Calculated properties

wurtzite ZnO (P63mc) / DFT-HSE06 / calculated E_g^dir 2.498 eV [experimental value: band gap = 3.2 eV (wurtzite)]
2H-SiC (P63mc), +2.4% uniaxial strain along [0001] / DFT-PBEsol / calculated E_g^dir 4.008 eV [experimental value: unstrained SiC (cubic, F-43m): smallest direct gap = 6.0 eV (300 K)]
ceria (CeO2) (Fm-3m), +0.75% biaxial strain in the (001) plane / DFT-HSE06 / calculated E_g^dir 3.584 eV [experimental value: unstrained CeO2 (fluorite, Fm-3m): smallest direct gap = 3.37 eV (powder, diffuse reflectance)]
trigonal Ca1 Cd2 P2 (P-3m1), +2.4% biaxial (0001) strain at constant perpendicular cell length / rSCAN / calculated E_g^dir 1.043 eV [experimental value: unstrained Ca1 Cd2 P2 (P-3m1): band gap = 1.58 eV (powder, photoluminescence)]
tetragonal Al2 As2 In1 P1 (I-4m2), (001) in-plane biaxial strain of +1.5% / B3LYP / calculated E_g^dir 2.426 eV
trigonal Al2 Ga1 P2 Sb1 (P3m1) / HSE06@PBE / calculated E_g^dir 1.290 eV
antifluorite Li2Se, P = 8 GPa / WC / calculated E_g^dir 4.006 eV
CdZnO2 (R3m) / DFT-PBE (remark: doubtful: the gap is so narrow that the bands may be crossed or inverted) / calculated E_g^dir 0.025 eV